Calculated properties

orthorhombic Ca₂YAu₃(010) slab [Cmmm], 22.8 Å film
functional: r2SCAN
theoretical band gap: 0.00 eV

hexagonal CoNi₃(112̄0) slab [P6̄m2], 6.1 Å film
functional: r2SCAN
theoretical band gap: 0.00 eV

monoclinic Sb₄SeTe₅ [P2/m]
functional: HSE06+D3(BJ)
theoretical band gap: 0.30 eV

Ca5ZnPb3 [P63/mcm]
functional: HSE06
theoretical band gap: 0.00 eV

orthorhombic Al₂PAs(100) slab [Pmn2₁], 7.9 Å film
functional: HSE06
theoretical band gap: 2.53 eV

orthorhombic CdHg₂S₂Se [Cmc2₁]
functional: PBEsol+D3(BJ)
theoretical band gap: 0.00 eV

monoclinic MgCoGa₂(010) slab [P2₁/c], 7.1 Å film
functional: LDA
theoretical band gap: 0.00 eV

Sc4Rh2Ga [R-3m]
functional: vdW-DF3-opt1
theoretical band gap: 0.00 eV

Au8Cu [I4/mmm], (001) surface, 7.9 Å film
functional: HSE06
theoretical band gap: 0.00 eV

OsAl, slab cut parallel to the (110) plane, about 11 Å thick, with Fe for the outermost Os
functional: PBEsol+DMFT
theoretical band gap: 0.00 eV

orthorhombic Sr₄Pd₂LiCuAs₄ [Imm2]
functional: BEEF-vdW
theoretical band gap: 0.00 eV

triclinic CuV₂O₆(110) slab [P1̄], 6.4 Å film
functional: HISS
theoretical band gap: 4.50 eV

cubic AlTe [Fm3̄m]
functional: HSE06
theoretical band gap: 0.00 eV

In3AlAs4 [P3m1], (11-20) surface, 6.3 Å film
functional: HISS
theoretical band gap: 1.82 eV

monoclinic K₂Li₃Br₅ [C2/m]
functional: PBEsol
theoretical band gap: 4.42 eV

rhombohedral Sn₃BiTe₄(101̄0) slab [R3̄m], 5.3 Å film
functional: PBEsol
theoretical band gap: 0.00 eV

MgRh2 [P63/mmc]
functional: rev-vdW-DF2
theoretical band gap: 0.00 eV

TaTi6Nb5Al12 [I4mm]
functional: r2SCAN
theoretical band gap: 0.00 eV

La₃RhNi₂Sn₃, slab cut parallel to the (101̄0) plane, about 13 Å thick (on the ordered crystal's own axes)
functional: PBEsol
theoretical band gap: 0.00 eV

monoclinic Si₂C(010) slab [P2/m], 7.7 Å film
functional: HSE06
theoretical band gap: 0.00 eV

MnRuNiAl [F-43m], (110) surface, 8.2 Å film
functional: HSE06
theoretical band gap: 0.00 eV

Rb4KI5 [I4/mmm]
functional: N12
theoretical band gap: 3.77 eV

trigonal Fe₃Co₅(112̄0) slab [P3m1], 6.1 Å film
functional: PBEsol
theoretical band gap: 0.00 eV

rhombohedral Y₄SeS₂(101̄1) slab [R3̄m], 10.0 Å film
functional: HSE06
theoretical band gap: 0.00 eV

orthorhombic KAuSe(010) slab [Cmcm], 12.2 Å film
functional: HSE06
theoretical band gap: 2.77 eV

monoclinic Mg₃Hf₂TiN₆(100) slab [C2/m], 19.8 Å film
functional: HSE06
theoretical band gap: 1.93 eV

tetragonal Ba₂NiO₄(001) slab [I4/mmm], 12.9 Å film
functional: HISS
theoretical band gap: 0.00 eV

monoclinic HfTa₂SnSe₈ [P2/m], freestanding sheet, 2 layers
functional: HSE06+D3(BJ)
theoretical band gap: 0.00 eV

monoclinic FeCo₂Pt₅Ni₂ [P2/m]
functional: r2SCAN
theoretical band gap: 0.00 eV

Hf₅TaC₆, slab cut parallel to the (010) plane, about 15 Å thick ({110} on the underlying cubic axes), with Si for the outermost C
functional: r2SCAN
theoretical band gap: 0.00 eV

tetragonal ScPd₄Au₃(100) slab [I4/mmm], 4.1 Å film
functional: PBEsol
theoretical band gap: 0.00 eV

α-NaSbS₂(001) slab, 8.5 Å film
functional: HSEsol
theoretical band gap: 1.32 eV
measured: bulk NaSbS2 (monoclinic, C2/c): band gap 1.73 eV (powder, 300 K, UV-Vis diffuse reflectance)